Q: What does DFT-PBEsol give for tetragonal ordered Hf0.5Ti0.5NiSn [P-4m2, #115]?
A: The cell volume per atom is 17.6 A^3/atom.

Q: What does DFT-PBEsol give for trigonal N2SZr2 [P-3m1, #164]?
A: The cell volume per atom is 14.2 A^3/atom.
Measurements on it find a volume of 14.43 Å³/atom (diffraction).

Q: What does DFT (LDA) give for hexagonal Na3Sb [P63/mmc, #194] (under biaxial strain of +1% in the (0001) plane)?
A: The harmonic average of the effective mass of holes over crystal directions is 0.189 mₑ, the E_strain is 1.025 meV atom⁻¹ and the average in-plane stress (tensile positive) is 0.638 GPa.

Q: What does DFT-r2SCAN give for CsCl-type RhY?
A: The density of states N(E) averaged over approximately EF ± 0.2 eV is 0.496 states/eV per atom, the average Fermi velocity is 5.244 10⁵ m/s and the direction-averaged ρλ is 14.44 10⁻¹⁶ Ω m².

Task: estimate the DFT (LDA) result for rhombohedral GeMgN2 [R3m, #160] (remark: doubtful: the gap is so narrow that the bands may be inverted).
Answer: harmonic average of the effective mass of holes over crystal directions 0.381 mₑ

Q: What does DFT-PBEsol give for RuAu [P-6m2]?
A: The K0 is 246 GPa.

Q: What does DFT-PBEsol give for tetragonal AgLaPb2 [P4/nmm, #129]?
A: The cell volume per atom is 26.7 A^3/atom.

Task: estimate the HSE06@PBE result for cubic perovskite KO3Ta.
Answer: calculated E_gap 3.95 eV
Experiment gives it a band gap of 3.5 eV (powder, diffuse reflectance).

Q: What does DFT-PBEsol give for trigonal Al2Ru3Ti [P-3m1, #164]?
A: The basal-plane resistivity scaling figure of merit (ρ0λ) is 10.30 10⁻¹⁶ Ω m², the ρλ figure of merit for c-axis transport is 11.27 10⁻¹⁶ Ω m², the Voigt-Reuss-Hill Poisson ratio ν_VRH is 0.287, the speed of sound (longitudinal, polycrystalline) is 6.725 km/s, the polycrystalline transverse sound velocity is 3.679 km/s and the elastic Debye temperature θD is 512.9 K.

Task: estimate the PET-OMAD-S (machine-learned potential) result for rhombohedral Al3BaH3Si3Sr2 [R3, #146].
Answer: K0 51 GPa

Q: What does PET-OMAD-S (machine-learned potential) give for LiMg7 [P-6m2]?
A: The heat of formation is -0.02 eV per atom.

Q: What does DFT-PBEsol give for TlBr [Fm-3m] (on the lattice of TlCl)?
A: The mean NN distance is 3.160 Å and the average Br-site bond length (6 nearest neighbors) is 3.160 Å.